Simulation summary

B2 Ga1 N1 P2 in P3m1, at the lattice parameters of GaB2NAs2 | SevenNet-0 (machine-learned potential) | Voigt–Reuss–Hill shear modulus: 38.20 GPa | E_VRH: 93.14 GPa | single-crystal elastic constant C11: 130.8 GPa | single-crystal elastic constant C12: 40.45 GPa | single-crystal elastic constant C13: 23.19 GPa | single-crystal elastic constant C33: 80.84 GPa
Cu3 Ni1 Pt4 in P4/mmm, under uniaxial strain of +3% in the [100] direction, other dimensions fixed | DFT-PBEsol | density of states N(E) averaged over approximately E_F ± 0.2 eV: 0.964 states/eV per atom | spin polarization near the Fermi level: -27.70 % | max. atomic spin moment m_s: 0.818 Bohr magnetons | strain energy: 10.73 meV atom⁻¹ | axial stress under uniaxial loading (tensile positive): 8.731 GPa
pyrite-type palladium diselenide | GAM | cell volume per atom: 22.5 Å^3/atom [observed: PdSe2 (Pbca): volume = 21.20 Å³/atom (diffraction)]
Hg2 Mg3 S1 Te4 in R3m | DFT-PBEsol | calculated energy gap: 0.36 eV
Co1 Cu1 in Pmma | DFT-HSE06 (remark: doubtful; without LO-TO splitting) | highest phonon wavenumber at q = 0 (without LO–TO splitting): 246 cm⁻¹
Ba2 Cl2 P1 Tl1 in P-6m2, (0001) biaxial strain, ε = +1.5% | DFT-r2SCAN | a-axis length: 4.565 Å | c lattice constant: 11.82 Å | D_calc: 4.522 g cm⁻³ | average nearest-neighbor distance: 3.236 Å | d_min(Ba–first shell): 3.187 Å | longest Ba–neighbour distance in the first coordination sphere: 3.583 Å
Rh8Cu in I4/mmm, at 12 GPa | vdW-DF2 | density of states N(E) averaged over approximately E_F ± 0.2 eV: 1.905 states/eV per atom
Hf1 S12 Se4 Ta1 W6 in Imm2, at p = 2 GPa | r2SCAN+D3(BJ) | density of states N(E) averaged over approximately E_F ± 0.4 eV: 0.169 states/eV per atom